manganese gallium oxide (MnGa2O4) in C2/m, monoclinic by r2SCAN (remark: not the ground state) => heat of formation -1.97 eV/atom
ordered KTa0.5Nb0.5O3 in Fm-3m, cubic by PBEsol => heat of formation -2.67 eV/atom
TbTi2Ga4 in I4/mmm by r2SCAN (remark: doubtful) => heat of formation -0.59 eV/atom
Ru2Cu3Pt5Al4 in Amm2 by r2SCAN+SOC (remark: doubtful: it includes the strain energy of another functional's geometry) => heat of formation -0.28 eV/atom
Pd8GaGe2 in Immm by TM (remark: doubtful: it includes the strain energy of another functional's geometry) => heat of formation -0.51 eV/atom
Rb2SrSn2Se4 in C2/m, monoclinic by LAK (remark: doubtful: it includes the strain energy of another functional's geometry) => heat of formation -1.18 eV/atom
perovskite calcium titanium oxide in Pnma, orthorhombic by r2SCAN => heat of formation -3.49 eV/atom; vs experiment: formation enthalpy = -1660.6 kJ/mol, or -3.4422 eV/atom (298 K)
Sc8C4N in R-3m, rhombohedral by LDA (remark: doubtful: it includes the strain energy of another functional's geometry) => heat of formation -0.82 eV/atom
Rb2NbO3F in I4mm, tetragonal by SevenNet-0 (machine-learned potential) => heat of formation -2.50 eV/atom
Pd3In in Pmmn, orthorhombic by r2SCAN => heat of formation -0.49 eV/atom; vs experiment: Pd3In (I4/mmm): formation enthalpy = -212.6 kJ/mol (powder, 320 K, liquid-tin solution calorimetry)
Ru2PdNi3GeSi2 in Amm2, orthorhombic by r2SCAN => heat of formation -0.44 eV/atom
MgY2Ni in P4/mmm, tetragonal by r2SCAN+rVV10 => heat of formation -0.22 eV/atom